Computed values

CdZnW2O8 (P2) was studied in DFT (LDA), where its calculated band gap E_g equals 2.83 eV.
Within DFT-PBEsol, zinc-blende GeC (F-43m) (+1% biaxial strain in the (001) plane) is found to have a calculated band gap E_g of 1.34 eV.
Within PW91, SnHf3C2Ge2 (P3m1) is found to have a calculated band gap E_g of 0.00 eV.
Within DFT (LDA), Au1 In4 Ni7 (P2/m) ([100]–[010] shear strain: +3%) is found to have a calculated band gap E_g of 0.00 eV.
Experiment gives Y2Cl3 (C2/m) an optical gap of 1.14 eV (at room temperature, from optical reflectance, on a pressed powder). Within HSE06@PBE, diyttrium trichloride (C2/m) is found to have a calculated band gap E_g of 1.26 eV.
BaSrRuTiO6 (I-4m2) was studied in DFT (r2SCAN), where its calculated band gap E_g equals 0.00 eV.
beta-Ge3N4 (P63/m) (+2% biaxial strain in the (0001) plane) was studied in HSE06@PBE, where its calculated band gap E_g equals 3.08 eV.
Within r²SCAN+D3(BJ), Re2 Se1 Te3 (P2₁/m) is found to have a calculated band gap E_g of 0.00 eV.
cubic caesium lead bromide (Pm3̄m) (under uniaxial strain of +3% in the [110] direction, other dimensions fixed) was studied in PBE+D3(BJ), where its calculated band gap E_g equals 1.56 eV.
Within HSE06@PBE, Al2 La1 O6 Y1 (P4/mmm) (at 5 GPa) is found to have a calculated band gap E_g of 4.89 eV.
Within hybrid DFT (HSE06), Al2 Ga1 N4 Sc1 (Pm) (ε_[010] = +1.5%, uniaxial) is found to have a calculated band gap E_g of 4.35 eV.
Al1 As2 Bi2 Ga3 (Cm) (in the unit cell of Ga₃AlAs₂Sb₂) was studied in DFT-PBEsol, where its calculated band gap E_g equals 0.00 eV.